DFT results

K5 Sb4 (space group C2/m) / r2SCAN meta-GGA / magnetization M: 0.00 μB per atom
S3 Se1 Ti2 (space group P-3m1) / r2SCAN+rVV10 / magnetization M: 0.00 μB per atom
Mg2 Tm1 (space group P6_3/mmc) / DFT (PBE) (remark: 4f moments left out) / magnetization M: 0.00 μB per atom
As1 I1 Yb2 (space group R-3m) / r2SCAN meta-GGA / magnetization M: 0.00 μB per atom
cesium calcium chloride (space group Cmcm) / DFT (PBE) / magnetization M: 0.00 μB per atom
ZrTiNbCu (space group P4/nmm) / r2SCAN+rVV10 / magnetization M: 0.00 μB per atom
B2 Ge5 O7 Te6 (space group C2) / DFT (PBE) / magnetization M: 0.00 μB per atom
MgCdSe2 (space group I-42d) / r2SCANh / magnetization M: 0.00 μB per atom
Al1 Be1 N1 O1 (space group Pca2_1) / r2SCAN meta-GGA / magnetization M: 0.00 μB per atom
Mg2 Tl1 (space group Cmcm) / r2SCAN meta-GGA / magnetization M: 0.00 μB per atom
K2 Na1 S3 Sb1 (space group Cmc2_1) / r2SCAN meta-GGA / magnetization M: 0.00 μB per atom
Be2 Mg1 P2 (space group P-3m1) / r2SCANh / magnetization M: 0.00 μB per atom
Mg2 Mn1 Na1 O4 (space group P4/mbm) / DFT (PBE) / magnetization M: 0.50 μB per atom
lithium chromate (space group R3) / DFT (PBE) / magnetization M: 0.00 μB per atom
Ca1 Cr1 F5 (space group C2/c) / r2SCAN+U / magnetization M: 0.00 μB per atom
chromium ditelluride (space group R-3m) / r2SCAN meta-GGA (remark: the magnetic order is undecided) / magnetization M: 0.85 μB per atom [expt.: CrTe2 (P-3m1): saturation moment per atom 0.5667 μB]